Relaxed structures from a DFT study of Ir on Mo's site in MoSe2 (P63/mmc)

They can include metastable forms and reference structures, such as a clean host or a free molecule. Learned potentials proposed many of the starting structures, and made any amorphous part.

A periodic cell (IrMo37Se76, charge -1), relaxed in r2SCAN+rVV10:
114
Lattice="-11.5687 -8.5875 0 -13.2214 5.725 0 -6.6107 0 -13.0926" pbc="T T T"
Se -29.497 -2.077 -11.681
Se -24.756 -4.793 -11.477
Se -26.381 -1.929 -11.473
Se -23.127 -1.89 -11.462
Se -13.226 -1.939 -11.457
Se -9.92 -1.911 -11.492
Se -18.175 0.924 -11.471
Se -14.855 0.906 -11.475
Se -11.578 0.941 -11.496
Se -24.806 0.961 -11.466
Se -21.491 0.966 -11.479
Se -8.319 0.965 -11.528
Se -16.435 3.715 -11.521
Se -19.815 3.795 -11.502
Se -14.957 -4.776 -11.425
Se -21.486 -4.716 -11.446
Se -16.552 -1.958 -11.422
Se -19.833 -1.921 -11.43
Se -18.24 -4.961 -11.186
Ir -17.96 -7.23 -10.061
Mo -8.276 -0.925 -9.86
Mo -18.055 4.711 -9.887
Mo -14.87 -6.753 -9.844
Mo -26.413 -3.863 -9.829
Mo -23.15 -3.799 -9.796
Mo -13.243 -3.846 -9.798
Mo -18.184 -0.95 -9.778
Mo -14.87 -0.974 -9.8
Mo -11.556 -0.961 -9.817
Mo -24.775 -0.942 -9.807
Mo -21.486 -0.914 -9.802
Mo -23.14 1.926 -9.815
Mo -19.825 1.906 -9.831
Mo -16.503 1.866 -9.819
Mo -13.211 1.88 -9.815
Mo -10.003 1.98 -9.821
Mo -19.914 -3.758 -9.699
Mo -16.582 -3.806 -9.696
Se -8.153 1.12 -8.316
Se -16.467 -7.717 -8.21
Se -26.424 -1.938 -8.177
Se -13.21 -1.931 -8.153
Se -9.879 -1.871 -8.163
Se -21.482 0.993 -8.154
Se -19.806 3.846 -8.217
Se -16.485 3.766 -8.166
Se -21.544 -4.759 -8.105
Se -14.91 -4.828 -8.138
Se -11.568 -4.762 -8.146
Se -23.136 -1.883 -8.141
Se -16.522 -1.873 -8.107
Se -19.864 -1.833 -8.096
Se -14.855 0.93 -8.148
Se -11.562 0.938 -8.141
Se -18.182 0.972 -8.149
Se -13.219 3.794 -8.15
Se -18.239 -4.535 -7.924
Se -18.176 -6.677 -4.936
Se -14.872 -6.679 -4.93
Se -11.568 -6.679 -4.928
Se -23.138 -3.814 -4.932
Se -19.835 -3.816 -4.936
Se -16.522 -3.816 -4.935
Se -13.222 -3.817 -4.93
Se -9.918 -3.814 -4.933
Se -21.487 -0.952 -4.932
Se -18.176 -0.954 -4.935
Se -14.87 -0.956 -4.929
Se -11.569 -0.956 -4.932
Se -8.262 -0.95 -4.938
Se -4.957 -0.953 -4.934
Se -19.832 1.911 -4.935
Se -16.526 1.908 -4.932
Se -13.221 1.907 -4.933
Se -9.912 1.905 -4.937
Se -14.875 4.774 -4.932
Mo -13.219 -7.633 -3.268
Mo -21.483 -4.773 -3.274
Mo -18.177 -4.766 -3.278
Mo -14.872 -4.768 -3.268
Mo -11.568 -4.77 -3.271
Mo -8.264 -4.766 -3.275
Mo -23.135 -1.907 -3.268
Mo -19.831 -1.907 -3.277
Mo -16.524 -1.909 -3.272
Mo -13.218 -1.91 -3.268
Mo -9.914 -1.906 -3.273
Mo -6.61 -1.906 -3.276
Mo -18.18 0.956 -3.273
Mo -14.872 0.954 -3.272
Mo -11.567 0.954 -3.275
Mo -8.259 0.954 -3.275
Mo -4.957 0.955 -3.273
Mo -16.526 3.818 -3.273
Mo -13.223 3.815 -3.275
Se -14.875 -6.677 -1.612
Se -11.565 -6.677 -1.606
Se -23.138 -3.825 -1.619
Se -19.831 -3.815 -1.616
Se -16.528 -3.814 -1.611
Se -13.217 -3.818 -1.606
Se -9.918 -3.815 -1.61
Se -6.613 -3.814 -1.614
Se -18.179 -0.953 -1.615
Se -14.873 -0.954 -1.61
Se -11.565 -0.954 -1.611
Se -8.262 -0.954 -1.614
Se -4.959 -0.954 -1.614
Se -21.477 -0.948 -1.617
Se -16.528 1.909 -1.614
Se -13.22 1.907 -1.614
Se -9.913 1.905 -1.617
Se -6.61 1.912 -1.615
Se -14.874 4.77 -1.612

A periodic cell (IrMo37Se76, charge +1), relaxed in r2SCAN+rVV10:
114
Lattice="-11.5687 -8.5875 0 -13.2214 5.725 0 -6.6107 0 -13.0926" pbc="T T T"
Se -24.789 -4.777 -11.473
Se -21.473 -4.781 -11.477
Se -14.887 -4.784 -11.478
Se -18.178 -4.636 -11.535
Se -26.481 -1.926 -11.485
Se -23.163 -1.922 -11.483
Se -19.846 -1.878 -11.482
Se -16.504 -1.879 -11.484
Se -13.202 -1.916 -11.478
Se -9.915 -1.932 -11.505
Se -24.807 0.937 -11.479
Se -21.508 0.929 -11.481
Se -18.159 0.938 -11.483
Se -11.53 0.942 -11.485
Se -14.844 0.952 -11.481
Se -19.831 3.723 -11.5
Se -16.521 3.794 -11.505
Se -16.643 -7.653 -11.389
Se -8.146 0.937 -11.389
Mo -14.894 -6.695 -9.82
Ir -18.178 -6.377 -9.819
Mo -26.464 -3.829 -9.82
Mo -23.132 -3.822 -9.82
Mo -19.813 -3.78 -9.82
Mo -16.542 -3.782 -9.82
Mo -13.231 -3.827 -9.82
Mo -8.237 -1.099 -9.82
Mo -24.822 -0.974 -9.82
Mo -21.514 -0.966 -9.82
Mo -18.17 -0.952 -9.82
Mo -14.848 -0.953 -9.82
Mo -11.54 -0.963 -9.82
Mo -23.159 1.898 -9.82
Mo -19.832 1.853 -9.82
Mo -16.502 1.901 -9.82
Mo -13.19 1.897 -9.82
Mo -9.898 1.897 -9.82
Mo -18.202 4.621 -9.82
Se -8.147 0.937 -8.25
Se -16.642 -7.654 -8.25
Se -21.473 -4.781 -8.163
Se -14.887 -4.784 -8.162
Se -11.585 -4.788 -8.161
Se -26.481 -1.926 -8.155
Se -23.163 -1.922 -8.157
Se -19.846 -1.878 -8.158
Se -16.504 -1.879 -8.156
Se -13.202 -1.916 -8.162
Se -21.508 0.929 -8.159
Se -18.159 0.938 -8.157
Se -11.53 0.942 -8.154
Se -14.845 0.953 -8.159
Se -13.22 3.811 -8.167
Se -18.179 -4.636 -8.105
Se -9.916 -1.933 -8.135
Se -19.831 3.722 -8.14
Se -16.521 3.794 -8.135
Se -18.178 -6.677 -4.929
Se -14.876 -6.68 -4.934
Se -11.569 -6.678 -4.934
Se -23.137 -3.818 -4.931
Se -19.832 -3.814 -4.929
Se -16.526 -3.814 -4.93
Se -13.222 -3.817 -4.933
Se -9.914 -3.817 -4.934
Se -21.484 -0.954 -4.932
Se -18.18 -0.954 -4.93
Se -14.875 -0.953 -4.933
Se -11.568 -0.953 -4.935
Se -8.261 -0.95 -4.935
Se -4.957 -0.952 -4.933
Se -19.832 1.905 -4.932
Se -16.527 1.908 -4.932
Se -13.22 1.91 -4.933
Se -9.912 1.909 -4.934
Se -14.872 4.77 -4.932
Mo -13.221 -7.632 -3.276
Mo -21.484 -4.771 -3.272
Mo -18.178 -4.77 -3.271
Mo -14.873 -4.772 -3.273
Mo -11.568 -4.769 -3.275
Mo -8.263 -4.772 -3.272
Mo -23.137 -1.908 -3.275
Mo -19.833 -1.907 -3.27
Mo -16.526 -1.907 -3.271
Mo -13.221 -1.907 -3.275
Mo -9.915 -1.906 -3.277
Mo -6.61 -1.908 -3.275
Mo -18.179 0.954 -3.272
Mo -14.873 0.954 -3.274
Mo -11.567 0.955 -3.275
Mo -8.261 0.956 -3.272
Mo -4.957 0.956 -3.271
Mo -16.526 3.817 -3.273
Mo -13.22 3.817 -3.272
Se -14.87 -6.681 -1.612
Se -11.569 -6.677 -1.618
Se -23.137 -3.814 -1.613
Se -19.832 -3.816 -1.612
Se -16.525 -3.817 -1.613
Se -13.221 -3.814 -1.617
Se -9.915 -3.813 -1.617
Se -6.611 -3.816 -1.615
Se -21.488 -0.955 -1.611
Se -18.179 -0.953 -1.612
Se -14.872 -0.953 -1.614
Se -11.567 -0.954 -1.617
Se -8.262 -0.954 -1.616
Se -4.958 -0.955 -1.615
Se -16.525 1.908 -1.615
Se -13.22 1.906 -1.615
Se -9.916 1.908 -1.615
Se -6.609 1.909 -1.612
Se -14.874 4.774 -1.614

A periodic cell (IrMo37Se76, charge -2, atomic moments summing to 0.9 μB), relaxed in r2SCAN+rVV10:
114
Lattice="-11.5687 -8.5875 0 -13.2214 5.725 0 -6.6107 0 -13.0926" pbc="T T T"
Se -29.518 -2.035 -11.655
Se -8.398 0.937 -11.563
Se -24.757 -4.79 -11.474
Se -26.373 -1.934 -11.492
Se -23.12 -1.894 -11.464
Se -13.248 -1.93 -11.463
Se -9.958 -1.932 -11.507
Se -18.185 0.939 -11.471
Se -14.876 0.921 -11.478
Se -11.616 0.933 -11.511
Se -24.815 0.952 -11.47
Se -21.495 0.963 -11.48
Se -16.449 3.738 -11.522
Se -19.832 3.806 -11.504
Se -14.941 -4.767 -11.428
Se -21.469 -4.721 -11.444
Se -19.823 -1.926 -11.432
Se -16.56 -1.936 -11.437
Se -18.208 -5.003 -11.145
Ir -18.071 -7.314 -10.078
Mo -8.329 -0.947 -9.875
Mo -18.069 4.728 -9.892
Mo -14.802 -6.723 -9.845
Mo -26.416 -3.85 -9.831
Mo -23.14 -3.8 -9.8
Mo -13.239 -3.83 -9.8
Mo -24.777 -0.954 -9.81
Mo -14.888 -0.956 -9.801
Mo -11.58 -0.963 -9.823
Mo -21.481 -0.917 -9.803
Mo -18.185 -0.937 -9.778
Mo -23.155 1.917 -9.82
Mo -19.839 1.919 -9.834
Mo -16.514 1.887 -9.821
Mo -13.225 1.878 -9.817
Mo -10.05 1.959 -9.835
Mo -19.899 -3.759 -9.699
Mo -16.544 -3.757 -9.697
Se -8.218 1.081 -8.321
Se -16.481 -7.657 -8.248
Se -26.413 -1.941 -8.162
Se -13.228 -1.92 -8.152
Se -9.909 -1.886 -8.166
Se -21.489 0.996 -8.158
Se -18.194 0.99 -8.153
Se -16.503 3.795 -8.169
Se -13.219 3.797 -8.157
Se -19.825 3.863 -8.226
Se -21.533 -4.772 -8.118
Se -14.888 -4.823 -8.142
Se -11.575 -4.768 -8.149
Se -23.131 -1.888 -8.143
Se -19.855 -1.838 -8.099
Se -16.53 -1.849 -8.091
Se -14.875 0.948 -8.148
Se -11.59 0.931 -8.139
Se -18.215 -4.565 -7.935
Se -18.177 -6.676 -4.942
Se -14.871 -6.678 -4.933
Se -11.568 -6.679 -4.929
Se -23.138 -3.813 -4.934
Se -19.833 -3.816 -4.943
Se -16.522 -3.816 -4.941
Se -13.22 -3.816 -4.932
Se -9.918 -3.815 -4.934
Se -21.488 -0.952 -4.934
Se -18.177 -0.953 -4.938
Se -14.868 -0.955 -4.932
Se -11.568 -0.956 -4.934
Se -8.263 -0.951 -4.942
Se -4.957 -0.951 -4.941
Se -19.832 1.911 -4.939
Se -16.525 1.909 -4.935
Se -13.22 1.909 -4.935
Se -9.913 1.907 -4.94
Se -14.873 4.774 -4.934
Mo -13.22 -7.633 -3.268
Mo -21.483 -4.771 -3.275
Mo -18.178 -4.766 -3.282
Mo -14.872 -4.767 -3.27
Mo -11.568 -4.771 -3.27
Mo -8.264 -4.766 -3.276
Mo -23.137 -1.907 -3.268
Mo -19.83 -1.908 -3.279
Mo -16.524 -1.909 -3.276
Mo -13.217 -1.91 -3.269
Mo -9.914 -1.907 -3.274
Mo -6.611 -1.906 -3.279
Mo -18.18 0.956 -3.276
Mo -14.872 0.954 -3.273
Mo -11.567 0.953 -3.276
Mo -8.26 0.955 -3.278
Mo -4.959 0.956 -3.277
Mo -16.528 3.819 -3.276
Mo -13.222 3.816 -3.274
Se -14.878 -6.677 -1.614
Se -11.567 -6.678 -1.603
Se -23.136 -3.823 -1.615
Se -19.829 -3.815 -1.618
Se -16.528 -3.814 -1.613
Se -13.216 -3.818 -1.604
Se -9.917 -3.816 -1.609
Se -6.611 -3.814 -1.615
Se -18.178 -0.954 -1.617
Se -14.873 -0.955 -1.612
Se -11.565 -0.954 -1.61
Se -8.261 -0.953 -1.616
Se -4.96 -0.953 -1.617
Se -21.476 -0.948 -1.617
Se -16.528 1.909 -1.616
Se -13.219 1.907 -1.613
Se -9.913 1.906 -1.618
Se -6.611 1.913 -1.618
Se -14.875 4.769 -1.612

A periodic cell (IrMo37Se76, atomic moments summing to 0.9 μB), relaxed in r2SCAN+rVV10:
114
Lattice="-11.5687 -8.5875 0 -13.2214 5.725 0 -6.6107 0 -13.0926" pbc="T T T"
Se -24.789 -4.779 -11.471
Se -21.478 -4.781 -11.474
Se -14.883 -4.785 -11.474
Se -18.18 -4.633 -11.54
Se -26.447 -1.93 -11.5
Se -23.149 -1.919 -11.483
Se -19.841 -1.879 -11.48
Se -16.511 -1.881 -11.482
Se -13.212 -1.917 -11.475
Se -9.924 -1.922 -11.502
Se -24.802 0.939 -11.477
Se -21.506 0.94 -11.478
Se -11.564 0.935 -11.501
Se -18.166 0.951 -11.481
Se -14.86 0.954 -11.481
Se -19.834 3.751 -11.495
Se -16.519 3.806 -11.503
Se -16.627 -7.624 -11.377
Se -8.164 0.967 -11.375
Mo -14.83 -6.702 -9.82
Ir -18.178 -6.38 -9.819
Mo -26.456 -3.819 -9.82
Mo -23.134 -3.821 -9.82
Mo -19.827 -3.78 -9.82
Mo -16.531 -3.781 -9.82
Mo -13.229 -3.828 -9.82
Mo -8.251 -1.083 -9.82
Mo -24.805 -0.975 -9.82
Mo -21.504 -0.96 -9.82
Mo -11.555 -0.955 -9.82
Mo -18.172 -0.944 -9.82
Mo -14.859 -0.949 -9.82
Mo -23.159 1.907 -9.82
Mo -19.835 1.873 -9.82
Mo -16.508 1.912 -9.82
Mo -13.205 1.891 -9.82
Mo -9.963 1.891 -9.82
Mo -18.193 4.638 -9.82
Se -16.627 -7.624 -8.262
Se -8.165 0.966 -8.264
Se -21.478 -4.781 -8.166
Se -14.883 -4.785 -8.165
Se -11.581 -4.786 -8.162
Se -23.149 -1.92 -8.156
Se -19.841 -1.879 -8.16
Se -16.512 -1.881 -8.158
Se -13.212 -1.917 -8.164
Se -21.505 0.94 -8.162
Se -18.165 0.951 -8.159
Se -14.86 0.954 -8.159
Se -13.22 3.809 -8.169
Se -18.18 -4.632 -8.099
Se -26.447 -1.93 -8.14
Se -9.924 -1.922 -8.138
Se -11.564 0.935 -8.139
Se -19.834 3.751 -8.145
Se -16.519 3.806 -8.136
Se -18.178 -6.677 -4.931
Se -14.876 -6.681 -4.935
Se -11.568 -6.678 -4.934
Se -23.138 -3.817 -4.932
Se -19.833 -3.815 -4.93
Se -16.525 -3.815 -4.931
Se -13.222 -3.817 -4.933
Se -9.914 -3.817 -4.933
Se -21.484 -0.954 -4.932
Se -18.179 -0.954 -4.931
Se -14.874 -0.954 -4.933
Se -11.569 -0.953 -4.935
Se -8.262 -0.95 -4.936
Se -4.957 -0.951 -4.934
Se -19.832 1.906 -4.933
Se -16.527 1.909 -4.932
Se -13.221 1.91 -4.932
Se -9.913 1.909 -4.935
Se -14.872 4.77 -4.932
Mo -13.221 -7.632 -3.275
Mo -21.485 -4.771 -3.272
Mo -18.179 -4.77 -3.272
Mo -14.874 -4.772 -3.273
Mo -11.568 -4.77 -3.274
Mo -8.263 -4.772 -3.272
Mo -23.138 -1.907 -3.274
Mo -19.832 -1.907 -3.27
Mo -16.526 -1.907 -3.271
Mo -13.221 -1.907 -3.275
Mo -9.915 -1.906 -3.277
Mo -6.61 -1.908 -3.276
Mo -18.179 0.955 -3.272
Mo -14.873 0.955 -3.273
Mo -11.567 0.954 -3.275
Mo -8.261 0.956 -3.273
Mo -4.957 0.956 -3.271
Mo -16.526 3.818 -3.273
Mo -13.221 3.817 -3.271
Se -14.871 -6.681 -1.612
Se -11.569 -6.677 -1.616
Se -23.137 -3.814 -1.612
Se -19.832 -3.817 -1.612
Se -16.525 -3.817 -1.612
Se -13.222 -3.815 -1.616
Se -9.915 -3.814 -1.616
Se -6.611 -3.816 -1.614
Se -21.487 -0.955 -1.61
Se -18.179 -0.953 -1.612
Se -14.873 -0.953 -1.613
Se -11.567 -0.954 -1.616
Se -8.262 -0.954 -1.616
Se -4.959 -0.955 -1.615
Se -16.526 1.909 -1.614
Se -13.22 1.906 -1.614
Se -9.916 1.908 -1.615
Se -6.61 1.909 -1.612
Se -14.874 4.774 -1.613

A periodic cell (IrMo37Se76, charge +2, atomic moments summing to 0.9 μB), relaxed in r2SCAN+rVV10:
114
Lattice="-11.5687 -8.5875 0 -13.2214 5.725 0 -6.6107 0 -13.0926" pbc="T T T"
Se -24.79 -4.755 -11.477
Se -21.483 -4.757 -11.481
Se -14.877 -4.759 -11.481
Se -18.179 -4.674 -11.506
Se -26.463 -1.901 -11.487
Se -23.155 -1.897 -11.483
Se -19.841 -1.873 -11.483
Se -16.515 -1.873 -11.485
Se -13.213 -1.894 -11.48
Se -9.928 -1.908 -11.502
Se -24.798 0.963 -11.479
Se -21.497 0.955 -11.482
Se -18.17 0.96 -11.484
Se -14.859 0.97 -11.479
Se -11.551 0.965 -11.487
Se -19.833 3.784 -11.49
Se -16.514 3.817 -11.502
Se -16.59 -7.628 -11.42
Se -8.201 0.961 -11.42
Mo -14.877 -6.668 -9.819
Ir -18.179 -6.475 -9.819
Mo -26.457 -3.805 -9.819
Mo -23.136 -3.799 -9.819
Mo -19.823 -3.778 -9.819
Mo -16.534 -3.778 -9.819
Mo -13.226 -3.803 -9.819
Mo -8.272 -1.032 -9.82
Mo -24.81 -0.947 -9.819
Mo -21.504 -0.946 -9.82
Mo -18.175 -0.935 -9.819
Mo -14.862 -0.938 -9.819
Mo -11.555 -0.941 -9.819
Mo -23.144 1.92 -9.82
Mo -19.833 1.892 -9.82
Mo -16.519 1.923 -9.819
Mo -13.203 1.921 -9.819
Mo -9.915 1.922 -9.819
Mo -18.172 4.691 -9.819
Se -16.59 -7.628 -8.218
Se -21.483 -4.757 -8.158
Se -14.877 -4.759 -8.157
Se -11.576 -4.762 -8.159
Se -26.463 -1.901 -8.152
Se -23.155 -1.897 -8.156
Se -19.841 -1.873 -8.156
Se -16.515 -1.873 -8.154
Se -13.213 -1.894 -8.158
Se -21.497 0.955 -8.157
Se -18.171 0.96 -8.155
Se -14.859 0.97 -8.16
Se -11.551 0.965 -8.152
Se -8.201 0.961 -8.219
Se -13.222 3.832 -8.162
Se -18.18 -4.674 -8.133
Se -9.928 -1.908 -8.137
Se -19.833 3.784 -8.149
Se -16.514 3.817 -8.136
Se -18.178 -6.678 -4.928
Se -14.876 -6.68 -4.933
Se -11.569 -6.679 -4.934
Se -23.137 -3.817 -4.931
Se -19.831 -3.815 -4.93
Se -16.527 -3.815 -4.93
Se -13.222 -3.817 -4.932
Se -9.915 -3.816 -4.932
Se -21.484 -0.954 -4.931
Se -18.179 -0.954 -4.93
Se -14.874 -0.954 -4.932
Se -11.568 -0.953 -4.932
Se -8.262 -0.951 -4.933
Se -4.957 -0.952 -4.931
Se -19.832 1.908 -4.93
Se -16.527 1.909 -4.931
Se -13.22 1.909 -4.932
Se -9.913 1.908 -4.933
Se -14.873 4.77 -4.931
Mo -13.221 -7.633 -3.275
Mo -21.484 -4.771 -3.273
Mo -18.178 -4.77 -3.271
Mo -14.873 -4.772 -3.273
Mo -11.568 -4.77 -3.275
Mo -8.263 -4.771 -3.272
Mo -23.137 -1.908 -3.275
Mo -19.832 -1.907 -3.271
Mo -16.526 -1.907 -3.272
Mo -13.221 -1.907 -3.274
Mo -9.915 -1.907 -3.275
Mo -6.611 -1.908 -3.274
Mo -18.179 0.955 -3.272
Mo -14.873 0.955 -3.273
Mo -11.567 0.955 -3.274
Mo -8.262 0.955 -3.271
Mo -4.957 0.955 -3.271
Mo -16.526 3.817 -3.273
Mo -13.22 3.817 -3.272
Se -14.871 -6.68 -1.613
Se -11.568 -6.678 -1.619
Se -23.136 -3.815 -1.615
Se -19.832 -3.816 -1.614
Se -16.525 -3.817 -1.614
Se -13.22 -3.815 -1.616
Se -9.916 -3.814 -1.616
Se -6.611 -3.816 -1.615
Se -21.487 -0.955 -1.613
Se -18.179 -0.953 -1.613
Se -14.873 -0.953 -1.615
Se -11.568 -0.954 -1.616
Se -8.263 -0.954 -1.615
Se -4.958 -0.955 -1.615
Se -16.526 1.909 -1.615
Se -13.22 1.908 -1.615
Se -9.915 1.909 -1.615
Se -6.61 1.909 -1.612
Se -14.873 4.773 -1.615

A periodic cell (IrMo37Se76, charge -1), relaxed in r2SCAN+rVV10:
114
Lattice="-11.5687 -8.5875 0 -13.2214 5.725 0 -6.6107 0 -13.0926" pbc="T T T"
Se -18.218 -4.672 -11.551
Se -24.826 -4.828 -11.467
Se -21.52 -4.834 -11.474
Se -14.921 -4.833 -11.472
Se -26.462 -1.981 -11.52
Se -23.177 -1.964 -11.484
Se -13.262 -1.964 -11.478
Se -9.97 -1.964 -11.504
Se -19.876 -1.928 -11.478
Se -16.56 -1.927 -11.482
Se -24.841 0.894 -11.475
Se -21.542 0.905 -11.479
Se -18.213 0.92 -11.483
Se -14.915 0.909 -11.482
Se -11.628 0.881 -11.513
Se -19.877 3.735 -11.494
Se -16.559 3.775 -11.506
Se -16.653 -7.636 -11.367
Se -8.226 0.941 -11.371
Mo -14.811 -6.752 -9.823
Ir -18.237 -6.429 -9.823
Mo -26.49 -3.856 -9.822
Mo -23.165 -3.864 -9.823
Mo -13.27 -3.87 -9.821
Mo -19.879 -3.832 -9.823
Mo -16.557 -3.824 -9.822
Mo -8.307 -1.114 -9.822
Mo -24.838 -1.032 -9.822
Mo -21.536 -0.998 -9.822
Mo -18.215 -0.976 -9.822
Mo -14.912 -0.995 -9.822
Mo -11.606 -1.002 -9.821
Mo -13.257 1.833 -9.822
Mo -10.052 1.84 -9.822
Mo -23.199 1.866 -9.822
Mo -19.877 1.851 -9.823
Mo -16.555 1.881 -9.822
Mo -18.227 4.615 -9.823
Se -16.654 -7.637 -8.279
Se -8.227 0.941 -8.274
Se -21.52 -4.833 -8.17
Se -14.922 -4.834 -8.172
Se -11.619 -4.831 -8.168
Se -23.176 -1.964 -8.16
Se -13.262 -1.964 -8.165
Se -19.875 -1.929 -8.168
Se -16.561 -1.927 -8.162
Se -21.541 0.905 -8.165
Se -18.213 0.92 -8.162
Se -14.915 0.91 -8.162
Se -19.876 3.735 -8.152
Se -13.257 3.76 -8.178
Se -18.22 -4.673 -8.095
Se -26.463 -1.982 -8.125
Se -9.97 -1.963 -8.14
Se -11.629 0.882 -8.13
Se -16.559 3.775 -8.139
Se -18.177 -6.678 -4.936
Se -14.874 -6.681 -4.936
Se -11.568 -6.677 -4.935
Se -23.139 -3.816 -4.932
Se -19.833 -3.815 -4.933
Se -16.524 -3.815 -4.933
Se -13.221 -3.818 -4.935
Se -9.915 -3.817 -4.935
Se -21.484 -0.954 -4.933
Se -18.18 -0.954 -4.932
Se -14.874 -0.953 -4.934
Se -11.568 -0.954 -4.937
Se -8.262 -0.95 -4.939
Se -4.957 -0.95 -4.937
Se -19.832 1.906 -4.935
Se -16.527 1.91 -4.933
Se -13.221 1.912 -4.933
Se -9.913 1.909 -4.939
Se -14.872 4.77 -4.932
Mo -13.22 -7.632 -3.275
Mo -21.485 -4.77 -3.274
Mo -18.178 -4.77 -3.275
Mo -14.873 -4.772 -3.274
Mo -11.568 -4.77 -3.274
Mo -8.263 -4.771 -3.274
Mo -23.137 -1.907 -3.274
Mo -19.832 -1.908 -3.272
Mo -16.525 -1.908 -3.273
Mo -13.221 -1.907 -3.276
Mo -9.914 -1.906 -3.278
Mo -6.61 -1.907 -3.278
Mo -18.179 0.955 -3.274
Mo -14.873 0.955 -3.274
Mo -11.568 0.954 -3.277
Mo -8.261 0.956 -3.276
Mo -4.958 0.955 -3.273
Mo -16.526 3.819 -3.274
Mo -13.221 3.818 -3.269
Se -14.872 -6.681 -1.611
Se -11.568 -6.677 -1.614
Se -23.137 -3.813 -1.61
Se -19.832 -3.818 -1.615
Se -16.526 -3.817 -1.614
Se -13.222 -3.815 -1.615
Se -9.915 -3.813 -1.616
Se -6.611 -3.815 -1.615
Se -21.486 -0.954 -1.61
Se -18.178 -0.953 -1.614
Se -14.873 -0.953 -1.615
Se -11.567 -0.953 -1.617
Se -8.262 -0.953 -1.618
Se -4.959 -0.954 -1.616
Se -16.526 1.91 -1.615
Se -13.22 1.906 -1.613
Se -9.916 1.908 -1.617
Se -6.611 1.91 -1.614
Se -14.875 4.775 -1.611

A periodic cell (IrMo17Se36, charge -1), relaxed in r2SCAN+rVV10:
54
Lattice="9.916 0 0 4.958 8.5875 0 0 0 13.0926" pbc="T T T"
Se 8.021 0.832 1.398
Se 4.838 0.969 1.62
Se 6.572 3.825 1.621
Se 4.903 6.642 1.603
Se 8.212 6.71 1.593
Se 11.464 6.678 1.608
Se 3.193 3.812 1.683
Se 9.823 3.87 1.712
Se 1.484 0.915 1.753
Mo 6.54 1.898 3.205
Mo 13.154 7.592 3.196
Mo 3.237 1.865 3.331
Mo 4.899 4.762 3.285
Mo 8.17 4.883 3.312
Mo 11.46 4.867 3.346
Mo 6.569 7.5 3.306
Mo 9.841 7.659 3.292
Ir 10.329 2.28 3.519
Se 8.416 1.058 4.652
Se 4.957 0.985 4.936
Se 6.566 3.78 4.92
Se 4.855 6.669 4.93
Se 1.671 0.857 5.034
Se 3.249 3.833 4.957
Se 8.22 6.718 5.019
Se 11.548 6.792 4.954
Se 9.833 4.048 5.092
Se 3.3 1.906 8.194
Se 6.609 1.901 8.192
Se 9.908 1.907 8.193
Se 4.951 4.765 8.193
Se 8.251 4.77 8.2
Se 11.565 4.772 8.195
Se 6.602 7.63 8.199
Se 9.912 7.634 8.199
Se 13.215 7.636 8.194
Mo 1.649 0.956 9.852
Mo 4.956 0.958 9.855
Mo 8.26 0.955 9.859
Mo 3.3 3.816 9.854
Mo 6.606 3.813 9.852
Mo 9.913 3.819 9.851
Mo 4.953 6.677 9.851
Mo 8.26 6.681 9.856
Mo 11.569 6.682 9.856
Se 3.296 1.906 11.515
Se 6.606 1.904 11.518
Se 9.911 1.908 11.513
Se 4.949 4.764 11.511
Se 8.257 4.767 11.511
Se 11.562 4.767 11.513
Se 6.601 7.633 11.512
Se 9.912 7.633 11.513
Se 13.219 7.63 11.516
